Calculated properties

DD-PBE0 predicts that BaAl2O4 (space group P6322) has a calculated lowest direct band-gap energy E_dir of 7.435 eV. In the lab, BaAl2O4 (P63) shows an optical gap of 6.5 eV (roughly, at 10 K, by ultraviolet excitation spectroscopy, on a powder).
rev-vdW-DF2 gives PtTiS₂Se₂ (space group Cm) a bulk modulus K of 40 GPa.
PET-MAD-S 1.6 (machine-learned potential) gives Mo₈W (space group I4/mmm) ((100) biaxial strain, ε_∥ = +3.6%, ε_⊥ = 0) an energy relative to the unstrained structure of 57.06 meV/atom and a mean in-plane stress σ_∥ (positive = tensile) of 16.13 GPa.
HISS predicts that fluorite-type lanthanum dihydride (space group Fm3̄m) (+1% (110) biaxial strain) has a near-Fermi-level density of states (DOS, window half-width ≈ 0.2 eV) of 0.244 states/eV per atom, an average v_F of 6.616 10⁵ m/s, an energy relative to the unstrained structure of 1.384 meV/atom and a mean in-plane stress σ_∥ (positive = tensile) of 1.467 GPa.
r2SCAN meta-GGA gives GaBa₂SbO₆ (space group Fm3̄m) a volume per atom of 13.1 Å^3/atom.
mTASK predicts that Cd₂Mg₄TeSe₅ (space group P1) has a hole effective mass (harmonic mean over directions) of 0.775 m0.
r2SCAN meta-GGA gives ZnAu₂SiS₄ (space group I4̄) (remark: without LO-TO splitting) a highest-frequency Γ mode without LO–TO splitting of 479 cm^-1.
r2SCAN meta-GGA predicts that vanadium monosulfide (VS) (space group P6̄m2) has a unit-cell parameter a of 3.143 Å, a lattice parameter c of 3.073 Å, a D_calc of 5.241 g cm⁻³, a mean NN distance of 2.378 Å and an avg. distance from V to its 6 NNs of 2.378 Å. Experimentally, VS (phase not stated) has a density of 4.89 g/cm³.
MACE-MPA-0 (machine-learned potential) predicts that NiPdBaSi (space group R3m) has an elastic constant C44 of 14.87 GPa, a Hill-averaged Poisson ratio of 0.331, a v_L (polycrystal) of 3.955 km s⁻¹, a transverse wave speed c_T in a polycrystalline solid of 1.988 km s⁻¹ and a θ_D from elastic constants of 237.3 K.
rev-vdW-DF2 predicts that Pb₃HgSTe₃ (space group R3m) has an electron effective mass m* of 0.42 m0.
SevenNet-0 (machine-learned potential) gives Bi₂MgO₆ (space group P3̄1m) (remark: without LO-TO splitting) a highest-frequency Γ mode without LO–TO splitting of 525 cm^-1.
HISS gives YNi3Zn2 (space group Cmmm) a near-Fermi-level density of states (DOS, window half-width ≈ 0.2 eV) of 0.466 states/eV per atom.